{"formula": "B13O2", "sg": "#166", "xc": "PBEsol", "computed Eg [eV]": 0.00}
{"formula": "Ti3In5", "sg": "#65", "xc": "MACE-MPA-0 (machine-learned potential)", "GH [GPa]": 34.26, "E_Hill [GPa]": 89.73, "isotropic Poisson ratio (VRH)": 0.310, "longitudinal sound velocity vl (polycrystalline) [km s⁻¹]": 4.107, "isotropic aggregate VS [km s⁻¹]": 2.157, "ΘD (elastic) [K]": 263.6}
{"formula": "InPS", "sg": "#12", "xc": "HSE06+D3(BJ)", "me* [m_e]": 0.24}
{"formula": "NbB4", "sg": "#71", "xc": "PBEsol", "average DOS within approximately ±0.2 eV of the Fermi level [states/eV per atom]": 0.284, "GH [GPa]": 203.1, "E_Hill [GPa]": 481.6, "isotropic Poisson ratio (VRH)": 0.185, "longitudinal sound velocity vl (polycrystalline) [km s⁻¹]": 10.21, "isotropic aggregate VS [km s⁻¹]": 6.346}
{"formula": "ScAg2BiS4", "sg": "#10", "xc": "PET-MAD-S 1.6+D3(BJ) (machine-learned potential)", "remark": "without LO-TO splitting", "highest-frequency Γ mode without LO–TO splitting [cm⁻¹]": 288}
{"formula": "LiC2S2", "sg": "C2/m", "xc": "PBEsol", "heat of formation [eV per atom]": -0.08}
{"formula": "C2N2S2Se", "sg": "Pnma", "case": "+3.6% biaxial strain in the (001) plane, other dimensions held", "xc": "rVV10", "me* [m_e]": 0.83}
{"formula": "V7Rh", "sg": "#139", "case": "biaxially strained by -2% in the (001) plane", "xc": "PBEsol", "computed Eg [eV]": 0.00}
{"formula": "Ti3C2N", "sg": "Immm", "case": "at 9 GPa", "xc": "r2SCAN", "cell length a [Å]": 3.009, "b-axis lattice constant [Å]": 4.250, "unit cell dimension c [Å]": 9.039, "ρ [g/cc]": 5.218, "avg. NN distance rNN [Å]": 2.123, "shortest center-to-vertex distance in the C coordination polyhedron [Å]": 2.122}
{"formula": "KTlC2O6", "sg": "R-3", "xc": "PBEsol", "median optical transition energy [eV]": 7.252}
{"formula": "RbKHgTe", "sg": "#216", "xc": "HSE06", "mean atomic volume [Å³ per atom]": 39.1}
{"formula": "Zr2FeIr2CoGa2", "sg": "#115", "xc": "PBEsol", "isotropic aggregate VS [km s⁻¹]": 2.433, "ΘD (elastic) [K]": 333.0}
{"formula": "Na2ZnBr4", "sg": "#65", "xc": "HSEsol", "computed Eg [eV]": 4.37}
{"formula": "Nb7Ni", "sg": "#139", "xc": "MACE-MPA-0 (machine-learned potential)", "heat of formation [eV per atom]": -0.01}
{"formula": "L12 AgCu3", "sg": "Pm-3m", "xc": "PBEsol", "bulk modulus K [GPa]": 152}
{"formula": "Sr12Ag2InGa", "sg": "Cmmm", "xc": "MACE-MPA-0 (machine-learned potential)", "mean atomic volume [Å³ per atom]": 42.7}
{"formula": "Zr2CoPtCu2Al2", "sg": "#115", "xc": "PBEsol+SOC", "average DOS within approximately ±0.2 eV of the Fermi level [states/eV per atom]": 0.666}
{"formula": "AuSn4P2", "sg": "#12", "xc": "rev-vdW-DF2", "mean atomic volume [Å³ per atom]": 26.3}
{"formula": "Sc4SnBiTe2", "sg": "P2/m", "xc": "r2SCAN", "average nearest-neighbor distance at the 6-coordinate Bi site [Å]": 2.954}
{"formula": "cubic SiP2", "xc": "r2SCAN", "ρ [g/cc]": 3.196, "avg. NN distance rNN [Å]": 2.232, "cell length a [Å]": 5.720, "average nearest-neighbor distance at the 6-coordinate Si site [Å]": 2.406, "experiment": "a = 5.691 Å (diffraction)"}
{"formula": "TaIr7", "sg": "Fm-3m", "xc": "r2SCAN", "average DOS within approximately ±0.2 eV of the Fermi level [states/eV per atom]": 0.768}
{"formula": "Cd3Be5S4Se4", "sg": "#156", "xc": "vdW-DF3-opt2", "computed smallest valence-to-conduction band gap at the same k-point [eV]": 0.685}
{"formula": "Mg3Hg3Se5Te", "sg": "#156", "xc": "SG4", "bulk modulus K [GPa]": 46}
{"formula": "Ru6Al5P", "sg": "#71", "xc": "r2SCAN", "average DOS within approximately ±0.4 eV of the Fermi level [states/eV per atom]": 0.561}
{"formula": "CaRhFeAsP", "sg": "#44", "xc": "PBEsol+DMFT", "maximum long-time d-shell magnetic moment in the paramagnetic phase [μB]": 0.352, "highest instantaneous on-site magnetic moment of the d electrons [μB]": 1.773, "m*/m_band": 1.291}
{"formula": "NaCl3", "sg": "#166", "case": "[1-100] axis strained by +1%, remaining dimensions unchanged", "xc": "r2SCAN", "me* [m_e]": 0.70}
{"formula": "KInBa2Br6", "sg": "R3", "xc": "PET-OMAD-S (machine-learned potential)", "single-crystal elastic constant C44 [GPa]": 3.85, "isotropic Poisson ratio (VRH)": 0.397, "longitudinal sound velocity vl (polycrystalline) [km s⁻¹]": 2.226, "isotropic aggregate VS [km s⁻¹]": 0.920, "ΘD (elastic) [K]": 89.98}
{"formula": "ZrTe", "sg": "P-6m2", "case": "+3% uniaxial strain along [1-100], other dimensions held", "xc": "r2SCAN", "avg. NN distance rNN [Å]": 2.948, "shortest center-to-vertex distance in the Te coordination polyhedron [Å]": 2.948, "maximum distance from Te to its first-shell neighbors [Å]": 2.963}
{"formula": "Zn4Te2SSe", "sg": "#8", "xc": "PBEsol", "heat of formation [eV per atom]": -0.52}
{"formula": "NaCuHgSnTe4", "sg": "#82", "xc": "r2SCAN", "ρ [g/cc]": 5.606, "avg. NN distance rNN [Å]": 2.692, "cell length a [Å]": 6.562, "unit cell dimension c [Å]": 12.61, "average nearest-neighbor distance at the 4-coordinate Na site [Å]": 2.970}
{"formula": "TiAuF6", "sg": "#225", "xc": "SOGGA", "mean atomic volume [Å³ per atom]": 17.1}
{"formula": "LaYO3", "sg": "#148", "case": "R-3-type order, 50% pairs of dissimilar atoms", "xc": "WC", "remark": "doubtful: it includes the strain energy of another functional's geometry", "heat of formation [eV per atom]": -3.57}